Simulation summary

[BLYP] Cs3Bi2Br9 [P-3m1]: computed lowest direct bandgap = 2.68 eV; vs experiment: band gap = 2.54 eV (undoped)
[optB86b-vdW] sodium nitrite [Imm2]: shear modulus (isotropic average) = 11.9 GPa, Young's modulus of a randomly oriented polycrystal = 31.5 GPa, aggregate Poisson's ratio = 0.318, c11 = 35.3 GPa, c12 = 23.0 GPa, c13 = 10.6 GPa
[r²SCAN] pyrite-type manganese ditelluride [Pa-3]: formation enthalpy = -0.4 eV per atom; vs experiment: formation enthalpy = -123.4 kJ/mol, or -0.4263 eV/atom (cubic, 298 K)
[r2SCAN+D4] EuCd2P2 [P-3m1]: net magnetic moment μ = 1.4 Bohr magnetons per atom; vs experiment: saturation moment per atom = 1.38 μB (trigonal CaAl2Si2-type, 1.8 K, magnetometry)
[r2SCAN+rVV10] barium magnesium fluoride [Cmc2_1]: bulk elastic modulus = 61 GPa; vs experiment: bulk modulus = 60.65 GPa (orthorhombic, 293 K, adiabatic, Hill average of single-crystal constants, ultrasonic pulse)
[RPBE] CaCu5-type lanthanum pentanickel: mean atomic volume = 15 A^3/atom; vs experiment: volume = 14.42 Å³/atom (diffraction)
[PBEsol-1/2] orthorhombic zinc monoantimonide, geometry optimized with r2SCAN: computed bandgap = 0.3 eV; vs experiment: band gap = 0.56 eV (orthorhombic, 0 K)
[r2SCAN0] rhombohedral praseodymium aluminate (remark: 4f levels left out): computed lowest direct bandgap = 6.61 eV
[B3LYP] rock-salt VO [Fm-3m] (remark: in its own antiferromagnetic order): net magnetic moment μ = 0.0 Bohr magnetons per atom
[vdW-DF-cx] brownmillerite dicalcium ferrite: formation enthalpy = -2.2 eV per atom; vs experiment: formation enthalpy = -2133.8 kJ/mol (298 K)
[BEEF-vdW] Sr2CdGe2OS6 [P-421m]: a-axis lattice constant = 9.794 Å, cell parameter along the c axis = 6.326 Å; vs experiment: a = 9.573 Å (tetragonal)
[RPBE] beta-potassium chromate(VI) (remark: it relaxed far from the starting structure): formation enthalpy = -2.0 eV per atom; vs experiment: formation enthalpy = -1398 kJ/mol (orthorhombic)
[MACE-MPA-0 (a learned potential that was trained on PBE), at its own relaxed structure and not DFT's] orthorhombic BaI2 [Pnma]: mean atomic volume = 44 A^3/atom; vs experiment: volume = 42.18 Å³/atom (diffraction)
[HSE06] orthorhombic tin(II) sulfide [Pnma] (remark: of the electrons alone, at long wavelengths): index of refraction = 3.34, n_max − n_min = 0.236; vs experiment: SnS (Pnma): refractive index = 3.6 (single crystal, doped, infrared reflectivity)
[DD-r2SCANH] Tl4PbTe3 [I4/mcm], structure from r2SCAN with the rVV10 vdW correction: computed lowest direct bandgap = 0.55 eV; vs experiment: band gap = 0.19 eV (tetragonal, single crystal, ellipsometry / UV-vis diffuse reflectance)
[revTPSS] alpha-molybdenum disilicide [I4/mmm]: a-axis lattice constant = 3.187 Å, cell parameter along the c axis = 7.829 Å; vs experiment: a = 3.21, c = 7.88 Å (MoSi2 type (C11b))
[HSEsol] inverse spinel copper(II) ferrite [Imma] (remark: of the electrons alone, at long wavelengths): index of refraction = 2.37, n_max − n_min = 0.172
[r2SCAN+D3] α-titanium aluminum carbide 312: shear modulus (isotropic average) = 144 GPa, Young's modulus of a randomly oriented polycrystal = 338 GPa, aggregate Poisson's ratio = 0.177, c11 = 391 GPa, c12 = 82.2 GPa, c13 = 74.9 GPa; vs experiment: shear modulus = 124 GPa (295 K, pulse-echo ultrasound), Young's modulus = 304 GPa (polycrystal, fine-grained), Poisson's ratio = 0.2
[HSE06+D3] TlTaS3 [Pnma]: computed bandgap = 0.7 eV; vs experiment: optical gap = 0.78 eV (at an unstated temperature)
[PBE0] CdP4 [P21/c], on the r2SCAN structure: computed lowest direct bandgap = 1.84 eV; vs experiment: band gap = 1.0 eV (monoclinic)
[optB88-vdW, Reuss's bound, as under hydrostatic pressure] InVO4 [Cmcm]: bulk elastic modulus = 74 GPa; vs experiment: bulk modulus = 69 GPa (powder, synchrotron X-ray diffraction in a diamond-anvil cell)
[HSE06] α-gallium trifluoride, geometry optimized with r2SCAN: computed bandgap = 7.8 eV; vs experiment: band gap = 9.8 eV
[PBE] thallium lead iodide [Cmcm]: computed lowest direct bandgap = 2.17 eV; vs experiment: band gap = 2.25 eV (single crystal)
[PBE] FeSi-type PtAl: a-axis lattice constant = 4.916 Å; vs experiment: a = 4.864 Å (cubic chiral B20 (FeSi type), 300 K, powder XRD)